DFT results

Q: What does r²SCAN give for BaZn [No. 221]?
A: The volume is 34 Å³/atom.

Q: What does HSE06 give for Ni<sub>6</sub>Ga<sub>4</sub>AlTl [No. 139]?
A: The volume is 13 Å³/atom.

Q: What does PET-OMat-S (machine-learned potential) give for PbSi6C [P3m1]?
A: The volume is 19 Å³/atom.

Q: What does SevenNet-l3i5 (machine-learned potential) give for NaHSeO4 [I-4]?
A: The volume is 12 Å³/atom.
Measurements on NaHSeO4 (P21/c) find a volume of 13.01 Å³/atom (diffraction).

Q: What does r²SCAN give for CsRbH2S2 [Pm] (+0.75% biaxial strain in the (100) plane)?
A: The volume is 29 Å³/atom.

Q: What does r²SCAN give for Ta<sub>2</sub>H [No. 141]?
A: The volume is 13 Å³/atom.

Task: estimate the AM05 result for Au2AgZn [P4/mmm].
Answer: volume 16 Å³/atom

Q: What does r²SCAN give for TiGe [No. 62]?
A: The volume is 16 Å³/atom.

Task: estimate the HSE06 result for Y<sub>2</sub>ScAlN<sub>4</sub> [No. 47].
Answer: volume 12 Å³/atom

Task: estimate the MACE-MPA-0 (machine-learned potential) result for Pt<sub>5</sub>InP [No. 123].
Answer: volume 16 Å³/atom

Task: estimate the PBEsol result for Hg<sub>2</sub>Mn<sub>3</sub>S<sub>2</sub>Te<sub>3</sub> [No. 160] (remark: not the ground state).
Answer: volume 28 Å³/atom

Q: What does PBEsol give for Cd<sub>5</sub>S<sub>2</sub>Se<sub>2</sub>Te [No. 119]?
A: The volume is 28 Å³/atom.

Q: What does LDA give for BaY [No. 187]?
A: The volume is 37 Å³/atom.

Q: What does MACE-MPA-0 (machine-learned potential) give for ZrNi<sub>2</sub>Al [No. 225]?
A: The volume is 14 Å³/atom.

Q: What does r²SCAN give for Cs<sub>2</sub>CaS<sub>2</sub>O<sub>8</sub> [No. 166]?
A: The volume is 16 Å³/atom.

Q: What does SevenNet-l3i5 (machine-learned potential) give for InFeF<sub>6</sub> [No. 2] (-0.5% uniaxial strain along [11-20])?
A: The volume is 15 Å³/atom.